Ag2ZnSiTe4 (I-42m) was studied in HLE16, where its calculated widest gap near the Fermi level equals 0.795 eV and its calculated gap between filled and empty levels equals 0.795 eV.
NaH2S2O4 (C2, monoclinic) was studied in HSE06, where its calculated widest gap near the Fermi level equals 5.223 eV and its calculated gap between filled and empty levels equals 5.223 eV.
A S(Te) center in AgCuAl2Te4 (I-4, tetragonal) (on 1 of 16 sublattice sites) was studied in r2SCAN, where its calculated widest gap near the Fermi level equals 1.511 eV and its calculated gap between filled and empty levels equals 1.511 eV.
Within DSH, a W(Ca) center in CaGa4O7 (C2/c, monoclinic) (on 1 of 4 sublattice sites) (remark: doubtful: the moment doesn't fit the electron count, so bands are partly filled on this k-mesh) is found to have a calculated widest gap near the Fermi level of 2.620 eV, a calculated gap between filled and empty levels of 0.000 eV, a net spin moment of the cell of 3.25 μB and a largest spin moment on one atom of 1.715 μB.
A Cd(In) center in InGaAl2O6 (R-3, rhombohedral) (on 1 of 4 sublattice sites) was studied in HSE06, where its calculated widest gap near the Fermi level equals 4.128 eV, its calculated gap between filled and empty levels equals 0.000 eV, its net spin moment of the cell equals 1 μB and its largest spin moment on one atom equals 0.128 μB.
scheelite-type potassium perrhenate was studied in r²SCAN+rVV10, where its calculated widest gap near the Fermi level equals 4.516 eV and its calculated gap between filled and empty levels equals 4.516 eV.
Measurements on undoped SiO2 (phase not stated) find a band gap of 9.0 eV (300 K). Within DD-r²SCANH, a neutral V(O) center in α-cristobalite silica (cell size N_atoms = 24) is found to have a calculated widest gap near the Fermi level of 9.605 eV and a calculated gap between filled and empty levels of 9.605 eV.
A neutral Li(Ta) center in LiBa4Ta3O12 (Im-3m, cubic) (cell size N_atoms = 40) was studied in HSE06 (remark: doubtful), where its calculated widest gap near the Fermi level equals 1.696 eV.
Sr2Mg2Sb3 (P-1, triclinic) was studied in HSE06, where its calculated widest gap near the Fermi level equals 0.784 eV and its calculated gap between filled and empty levels equals 0.784 eV.
A neutral Tl(K) center in KTl2TaSe4 (I-42m, tetragonal) (cell size N_atoms = 32) was studied in PBE0-1/3, where its calculated widest gap near the Fermi level equals 4.046 eV and its calculated gap between filled and empty levels equals 4.046 eV.
When undoped Cu2ZnSnSe4 (I-4) is measured, the band gap is 1.05 eV (single crystal, electrolyte electroreflectance). A rhenium dopant on a tin site in stannite Cu₂ZnSnSe₄ (1-in-5 replacement) was studied in HSE06, where its calculated widest gap near the Fermi level equals 0.664 eV, its calculated gap between filled and empty levels equals 0.664 eV, its net spin moment of the cell equals 1 μB and its largest spin moment on one atom equals 0.617 μB.
Within PBEsol, a neutral V(Cu) center (site 2 of 2) in Cu2In2SiS6 (Cc, monoclinic) (cell size N_atoms = 44) is found to have a calculated widest gap near the Fermi level of 0.604 eV and a calculated gap between filled and empty levels of 0.000 eV.
Within LDA, a neutral Tc(Li) center in LiCa2TcH6 (Fm-3m, cubic) (cell size N_atoms = 40) is found to have a calculated widest gap near the Fermi level of 0.430 eV and a calculated gap between filled and empty levels of 0.430 eV.
Within HSE06, K2Pb2Ge2O7 (P-3) is found to have a calculated widest gap near the Fermi level of 4.229 eV and a calculated gap between filled and empty levels of 4.229 eV.
In3Ga3PAs5 (Cm, monoclinic) was studied in r²SCAN+D3(BJ)-ATM, where its calculated widest gap near the Fermi level equals 0.516 eV and its calculated gap between filled and empty levels equals 0.516 eV.
Within r2SCAN, a neutral V(Ac) center in Ac2CoSnO6 (C2/m, monoclinic) (cell size N_atoms = 30) (remark: not the ground state) is found to have a calculated widest gap near the Fermi level of 0.720 eV and a calculated gap between filled and empty levels of 0.720 eV.
Within LDA, Sc2In3AlN6 (P31m, trigonal) is found to have a calculated widest gap near the Fermi level of 1.425 eV and a calculated gap between filled and empty levels of 1.425 eV.
Within HSE03, a neutral In(i) center in Rb2ScInBr6 (R-3, rhombohedral) (cell size N_atoms = 30) is found to have a calculated widest gap near the Fermi level of 2.368 eV, a calculated gap between filled and empty levels of 0.617 eV, a net spin moment of the cell of 1 μB and a largest spin moment on one atom of 0.214 μB.
Experiment gives undoped AgP2BiS6 (P-1) a band gap of 1.7 eV (powder, 295 K, diffuse reflectance). A Zr(Bi) center in AgP2BiS6 (P-1, triclinic) (on 1 of 4 sublattice sites) was studied in DD-r²SCANH (remark: doubtful), where its calculated widest gap near the Fermi level equals 1.180 eV.
A neutral F(i) center in K2Li2PbO4 (C2/m, monoclinic) (cell size N_atoms = 27) was studied in DD-r²SCANH (remark: doubtful), where its calculated widest gap near the Fermi level equals 4.247 eV.
Within HSE06, a Ba(Cs) center (8-fold site) in Cs3MnH5 (I4/mcm, tetragonal) (on 1 of 12 sublattice sites) is found to have a calculated widest gap near the Fermi level of 2.772 eV, a calculated gap between filled and empty levels of 0.527 eV, a net spin moment of the cell of 19 μB and a largest spin moment on one atom of 3.844 μB.
In experiments on undoped AgGaS2 (I-42d), the band gap is 2.62 eV (298 K). A W(Ga) center in chalcopyrite silver gallium sulfide (I-42d, tetragonal) (on 1 of 10 sublattice sites) was studied in B3LYP, where its calculated widest gap near the Fermi level equals 1.192 eV, its calculated gap between filled and empty levels equals 0.852 eV, its net spin moment of the cell equals 1 μB and its largest spin moment on one atom equals 0.571 μB.
Within HSE06, a Cu(Cd) center in CdHg3STe3 (R3m, rhombohedral) (on 1 of 4 sublattice sites) is found to have a calculated widest gap near the Fermi level of 0.244 eV and a calculated gap between filled and empty levels of 0.000 eV.
VH4O2Cl2 (C2/m, monoclinic) was studied in PBE0 (remark: not the ground state), where its calculated widest gap near the Fermi level equals 4.593 eV, its calculated gap between filled and empty levels equals 4.593 eV and its largest spin moment on one atom equals 2.422 μB.
In experiments on Bi4Ge3O12 (I-43d), the band gap is 4.1 eV (eulytite, 298 K, approximate value). BGO (bismuth germanate) was studied in DD-r²SCANH, where its calculated widest gap near the Fermi level equals 5.929 eV and its calculated gap between filled and empty levels equals 5.929 eV.
A neutral V(As) center in MgAs2O6 (P-31m, trigonal) (cell size N_atoms = 27) was studied in r2SCAN, where its calculated widest gap near the Fermi level equals 2.498 eV and its calculated gap between filled and empty levels equals 0.516 eV.
A neutral Ga vacancy (site 2 of 5) in Ga5AlP5Sb (Pmm2) (24-atom cell) was studied in HSE03 (remark: doubtful), where its calculated widest gap near the Fermi level equals 0.592 eV, its net spin moment of the cell equals 0.250 μB and its largest spin moment on one atom equals 0.218 μB.
In experiments on undoped Ba3V2O8 (rhombohedral, R-3m), the optical gap is 4.0 eV (fundamental absorption boundary, optical absorption). Within HSE06, a H(O) center (5-fold site) in gurimite (barium orthovanadate) (on 1 of 16 sublattice sites) is found to have a calculated widest gap near the Fermi level of 2.751 eV, a calculated gap between filled and empty levels of 2.751 eV, a net spin moment of the cell of 1 μB and a largest spin moment on one atom of 0.703 μB.
Within HSE06, I substituting for Se in a sheet of Sn2S3Se (1 in 6) is found to have a calculated widest gap near the Fermi level of 1.858 eV and a calculated gap between filled and empty levels of 0.000 eV.
Within DD-RSH-CAM, an I(Cl) center in Ba3In2O5Cl2 (I4/mmm, tetragonal) (on 1 of 4 sublattice sites) is found to have a calculated widest gap near the Fermi level of 4.238 eV and a calculated gap between filled and empty levels of 4.238 eV.
A neutral In vacancy in In2Ga3AlAs6 (P2) (24-atom cell) was studied in PBEsol (remark: doubtful: it relaxed to a cell whose proportions differ from the given one's by over 8%), where its calculated widest gap near the Fermi level equals 0.257 eV and its calculated gap between filled and empty levels equals 0.000 eV.
Within r2SCAN, GaSi3C3N (Pm, monoclinic) is found to have a calculated widest gap near the Fermi level of 3.029 eV and a calculated gap between filled and empty levels of 3.029 eV.